Calculated properties

According to r2SCAN, LaAlSe3 (Pm-3m) has a density ρ of 5.626 g cm⁻³, an average nearest-neighbor distance of 2.662 Å, a cell length a of 4.917 Å and a mean bond length between the Se site and its 2 nearest neighbours of 2.459 Å. At the PBEsol level, InSb (indium monoantimonide) (Cmcm) (-1% biaxial strain in the (010) plane) shows a mean atomic volume of 26.7 Å^3/atom. Experimentally, unstrained InSb (F-43m) has a volume of 34.12 Å³/atom (diffraction).